Calculated properties

DFT-r2SCAN gives TaFePtNi (P4mm) a density of states within about 0.4 eV of the Fermi energy of 0.831 states/eV per atom, a spin polarization near EF of -40.96 % and a max. atomic spin moment ms of 3.217 Bohr magnetons.

SevenNet-0+D3(BJ) (machine-learned potential) gives demicheleite-(I) (BiSI) (Pnma) a V/N of 29.9 Å³ per atom. In experiments on it, the volume is 29.62 Å³/atom (diffraction).

PBE0 predicts that YNbO4 (yttrium niobate) (P2/c) has a computed largest spacing between adjacent energy levels near the Fermi level of 5.703 eV and a computed energy gap between occupied and unoccupied states of 5.703 eV. In experiments on YNbO4 (C2/c), the optical gap is 4.3 eV (luminescence excitation spectrum).

PET-OMAD-S+D3(BJ) (machine-learned potential) predicts that an atomically thin sheet of 3R-molybdenum diselenide (4 monolayers) has a cleavage energy Ecl of 0.91 J m-2.